Calculated properties

We ran HSE06 hybrid DFT on LaAgN (P4/nmm) and found that its ΔE_f is -0.83 eV atom⁻¹.
When Ru2PbO6 (P-31m, No. 162) is calculated with PBEsol+DMFT, the max. long-lived d moment (PM state) is 0.773 μB, the max. instantaneous d moment is 1.829 μB and the quasi-particle mass in units of the bare band mass is 1.855.
When Mg2Sb2S4BrCl (Cm, No. 8) is calculated with DFT (PBEsol), the wavenumber of the lowest-lying optical phonon at the Brillouin zone centre (negative if imaginary) is 46.87 cm^-1, the average ε_∞ is 7.254 and the long-wavelength refractive index n_∞ averaged over polarisation directions is 2.693.
We ran DFT-LDA on MnCu4Se4 (I-42m, No. 121) and found that its total magnetic moment per atom is 0.33 μ_B/atom.
We ran DFT (PBEsol) on SnIn4 (C2/m, No. 12) (+0.75% isotropic strain within the (001) plane) and found that its near-Fermi-level density of states (DOS, window half-width ≈ 0.2 eV) is 0.443 states/eV per atom, its strain energy is 0.839 meV per atom and its half-trace of the in-plane stress tensor (compression negative) is 0.695 GPa.
When AuAgLa2 (R3m, No. 160) is calculated with HSE06 hybrid DFT (remark: without LO-TO splitting), the highest-frequency Γ mode without LO–TO splitting is 108 cm^-1.
When Cd2ZnTe3 (P3m1) is calculated with HSE06 hybrid DFT, the unit-cell edge length a is 4.538 Å, the cell parameter along the c axis is 11.17 Å, the mass per unit volume is 5.611 g/cm^3 and the average nearest-neighbor distance is 2.750 Å.
We ran PBEsol+U on MnTiF6 (Fm-3m) and found that its volume per atom is 15.5 A^3/atom.
We ran WC on GaCoMn2 (F-43m, No. 216) (+0.8% isotropic strain within the (111) plane) and found that its computed bandgap energy is 0.00 eV. In experiments on unstrained GaCoMn2 (F-43m), the band gap is 0 eV (metallic, no gap).
We ran HSE06 hybrid DFT on BiInTe2 (R-3m, No. 166) and found that its ΔE_f is -0.28 eV atom⁻¹.
We ran HSE06 hybrid DFT on AlGaAg2Se4 (I-42m, No. 121) and found that its volume per atom is 24.9 A^3/atom.
When CaGa2Si2 (P-3m1) is calculated with AM05, the computed bandgap energy is 0.00 eV.
When IrRbS2 (R-3m, No. 166) is calculated with r2SCAN+D3(BJ)-ATM, the ε_s is 9.7.
We ran PBEsol+DMFT on ScNi2Pb (Fm-3m) and found that its max. long-lived d moment (PM state) is 0.082 μB, its max. instantaneous d moment is 0.958 μB and its quasi-particle mass in units of the bare band mass is 1.286.
When Ga3InP4 (Pmm2, No. 25) is calculated with r2SCAN meta-GGA, the computed bandgap energy is 1.68 eV.
We ran r2SCAN+rVV10 on 2H graphite (C) (uniaxial strain ε = +2% along [1-100]) and found that its strain energy is 11.37 meV per atom and its axial stress under uniaxial loading (tensile positive) is 20.60 GPa.
When ZrTe2S6 (C2/m, No. 12) (-2% isotropic strain within the (001) plane) is calculated with PET-OMat-S+D3(BJ) (machine-learned potential), the wavenumber of the lowest-lying optical phonon at the Brillouin zone centre (negative if imaginary) is 53.55 cm^-1.
We ran HSE06 hybrid DFT on Cu3CsSSe (P3m1, No. 156) (remark: without LO-TO splitting) and found that its highest-frequency Γ mode without LO–TO splitting is 396 cm^-1.
When LT-Mo2ZrO8 (-1.6% isotropic strain within the (001) plane) is calculated with r2SCAN+D3(BJ)-ATM, the average ε_∞ is 3.504 and the long-wavelength refractive index n_∞ averaged over polarisation directions is 1.872.
We ran BEEF-vdW on ScPtCuIn (F-43m) (on the lattice of ScPtPdIn) and found that its near-Fermi-level density of states (DOS, window half-width ≈ 0.2 eV) is 0.573 states/eV per atom and its mean carrier speed at the Fermi energy is 5.388 10⁵ m/s.
We ran r2SCAN meta-GGA on Ba2AsI (R-3m, No. 166) and found that its Γ-point frequency of the computational cell's topmost phonon branch is 137.6 cm^-1.
When Ag3HF2 (P-3m1) is calculated with PET-MAD-S 1.6 (machine-learned potential), the ΔE_f is -0.74 eV atom⁻¹.
We ran r2SCAN+D3(BJ) on Cd2Na2RbCsO4 (Cm, No. 8) and found that its m_e* is 0.32 m_0.
We ran DFT (PBEsol) on Al3GaIn4Sb8 (P-4m2, No. 115) (remark: doubtful: the gap is so narrow that the bands may be inverted) and found that its m_e* is 0.02 m_0.